Simulation summary

| Compound | Space group | Case | Method | Result | experiment |
|---|---|---|---|---|---|
| GeSi3 | P-4m2 | -4.5% biaxial strain in the (001) plane | PET-OMat-S (machine-learned potential) | E_strain 43.48 meV/atom; average in-plane normal stress (+ tensile, − compressive) -7.641 GPa | - |
| hexagonal O3W | #191 | - | PET-OMAD-S (machine-learned potential) | C44 56.89 GPa; polycrystalline Poisson's ratio ν (Hill average) 0.240; longitudinal sound velocity vl (polycrystalline) 7.128 km/s; vt (polycrystal) 4.169 km/s; Debye temperature from elastic constants 557.5 K | O3W (phase not stated): Debye temperature = 380 K (1 to 55 K, calorimetric, heat capacity) |
| Li2SbPO6 | R-3 | - | vdW-DF-C09 | C13 133.7 GPa; C33 235.7 GPa; C44 137.5 GPa; polycrystalline Poisson's ratio ν (Hill average) 0.241; longitudinal sound velocity vl (polycrystalline) 7.949 km/s; vt (polycrystal) 4.644 km/s | - |
| h-BN | - | - | GW (G0W0@PBE) | calculated lowest direct bandgap 5.142 eV | BN (hexagonal (h-BN), P63/mmc): smallest direct gap = 6.4 eV (film, 300 K, photocurrent spectroscopy) |